- ordered Ba0.5Sr0.5Mg2Cu2 (space group #65): DFT (PBEsol) volume per atom 22.1 Å^3/atom
- KPS2 (space group #164): HSE06 hybrid DFT volume per atom 21.1 Å^3/atom
- LaNiGe3 (space group #107): DFT (PBEsol) volume per atom 18.3 Å^3/atom
- B11 TiAu, uniaxial strain ε = +0.8% along [001]: HSE06 hybrid DFT volume per atom 16.7 Å^3/atom; vs measured: unstrained TiAu (Pm-3m): volume 17.23 Å³/atom (diffraction)
- hcp gold (space group #194): WC volume per atom 17.2 Å^3/atom; vs measured: volume 17.77 Å³/atom (diffraction)
- CaCl4 (space group P-1): optB88-vdW volume per atom 25.7 Å^3/atom
- Li3In (space group #225), at 3 GPa: DFT-LDA volume per atom 15.3 Å^3/atom
- RuCuAl4 (space group #166): PET-MAD-S 1.6 (machine-learned potential) volume per atom 16.4 Å^3/atom
- Hg3WN4 (space group #121): DFT (PBEsol) volume per atom 15.7 Å^3/atom
- LuIn3C6N12 (space group #146): PET-MAD-S 1.6 (machine-learned potential) volume per atom 14.3 Å^3/atom
- BaCaLa2O5 (space group #71): r2SCAN meta-GGA volume per atom 17.3 Å^3/atom
- InGaBP3 (space group #156), uniaxial strain ε = -1% along [0001]: AM05 volume per atom 18.8 Å^3/atom
- Rb4SnP2 (space group R-3m): r2SCAN+SOC volume per atom 41.4 Å^3/atom
- AgBiSTe (space group R3m): DFT (PBEsol) volume per atom 24.5 Å^3/atom
- ordered Si0.25Ge0.75 (space group #44): HSE06 hybrid DFT volume per atom 22.1 Å^3/atom
- NaCaLuH6 (space group #174), at 5 GPa: Hartree-Fock volume per atom 11.0 Å^3/atom
- tetragonal dimolybdenum nitride: DFT (PBEsol) volume per atom 11.8 Å^3/atom; vs measured: volume 11.76 Å³/atom (diffraction)
- Ba2PdCuP2 (space group Amm2): SOGGA volume per atom 22.7 Å^3/atom
- Li2CoSnO4 (space group #10): HISS volume per atom 9.8 Å^3/atom
- Pt5Rh (space group #123): LAK volume per atom 15.8 Å^3/atom
- Cd2OS (space group #62): DFT (PBEsol) volume per atom 18.6 Å^3/atom
- AsSeCl (space group P63mc): DFT-LDA volume per atom 22.6 Å^3/atom
- SnCd4Se5 (space group I-4), +1% biaxial strain in the (001) plane: r2SCAN+rVV10+SOC volume per atom 30.1 Å^3/atom
- Au3Ag4 (space group #71): EAM (force field) volume per atom 16.8 Å^3/atom
- AgIn5S4Se4 (space group #111): r2SCAN meta-GGA volume per atom 27.6 Å^3/atom
- Y3Rh2Ag (space group #123), -1.5% (001) biaxial strain: PET-OMAD-S (machine-learned potential) volume per atom 20.3 Å^3/atom
- Hf2SnS3Se3 (space group #156), -3% (0001) biaxial strain: HSE06+D3(BJ) volume per atom 21.4 Å^3/atom
- zircon-type scandium orthovanadate: r2SCAN meta-GGA volume per atom 11.8 Å^3/atom; vs measured: volume 11.79 Å³/atom (296 K, diffraction)
- GaSb (gallium(III) antimonide) (space group #136): PET-OMAD-S (machine-learned potential) volume per atom 30.2 Å^3/atom
- ordered Cd0.25Zn0.75Se0.75Te0.25 (space group #156), uniaxial strain ε = +1.5% along [11-20]: r2SCAN meta-GGA volume per atom 25.7 Å^3/atom
- rhombohedral lanthanum aluminum oxide, -1.5% (0001) biaxial strain: MACE-MPA-0 (machine-learned potential) volume per atom 10.9 Å^3/atom; vs measured: unstrained LaAlO3 (R-3c): volume 11.05 Å³/atom (diffraction)
- ordered In0.4Ga0.4Al0.2P (space group #44): r2SCAN meta-GGA volume per atom 22.4 Å^3/atom